DFT results

wurtzite cadmium sulfide, +1% uniaxial deformation along [1-100] | PET-OMAD-S (machine-learned potential) | strain energy per atom: 0.358 meV atom⁻¹ | axial stress under uniaxial loading (tensile positive): 0.473 GPa
Al5PAs3Sb (C222), 40% unlike-species pairs, C2 ordering | AK13 | one-third of the trace of the high-frequency dielectric tensor: 7.575 | zero-frequency electronic refractive index (directional average): 2.752
tetragonal Nb5Ge3, at 10 GPa | r²SCAN | volumetric change: -4.592 %
aluminum niobate (P2_12_12) | optPBE-vdW | calculated band gap: 2.3 eV
MgYRh2Sn2 (P-3m1) | GGA-PBEsol | lowest optical-branch frequency at the BZ center (negative for an imaginary mode): 89.82 1/cm
Nb3W (Immm) | HSE | volume per atom: 17 Å³ per atom
InGaAl8As4P6 (Pm), -1.5% equibiaxial strain in (001) | WC (remark: doubtful) | CBM effective mass: 0.32 m_e
MgAuZn2Ge (I4mm) | HSE | calculated band gap: 0.0 eV
WNbV2C3 (R3m) | GGA-PBEsol | volume per atom: 11 Å³ per atom
TiTa2Ge2 (P4/mbm), +4.5% shear deformation between [001] and [100] | r²SCAN | average nearest-neighbor distance ⟨dNN⟩: 2.572 Å | shortest Ti nearest-neighbour distance: 2.630 Å | first-shell Ti bond distance (max.): 2.634 Å
Pb5SnSTeSe4 (Cm) | r²SCAN (remark: doubtful: it includes the strain energy of another functional's geometry) | heat of formation: -0.6 eV/atom
C2H8N2 (P2_1/c), at 2 GPa | rVV10 (remark: doubtful) | orientationally averaged effective hole mass (harmonic average): 1.057 m_e
LiYO2 (P4/nmm) | r2SCAN+D3(BJ) (remark: doubtful) | orientationally averaged effective hole mass (harmonic average): 1.816 m_e
CrFe5Al4 (P4/mmm) | GGA-PBEsol | average DOS within approximately ±0.2 eV of the Fermi level: 1.014 states/eV per atom | spin polarization near the Fermi level: -53.10 % | highest spin moment of any atom: 0.691 μ_B | magnetocrystalline anisotropy K per atom (K > 0 for an easy axis): -0.003 meV atom⁻¹ | volumetric magnetocrystalline anisotropy Kmc (positive for easy axis, negative for easy plane): -0.048 MJ/m³ | orbital magnetic moment μL of the most magnetic species: 0.021 μ_B
hafnium silicate (F-43m), -2.4% uniaxial deformation along [110] | r²SCAN (remark: without LO-TO splitting) | highest optical phonon frequency at Γ: 1093 1/cm; vs experimental value: unstrained HfSiO4 (I41/amd): highest zone-centre phonon 1022 cm⁻¹ (powder, Raman spectroscopy)
Li3PSSe3 (Cm) | HSE | calculated band gap: 3.2 eV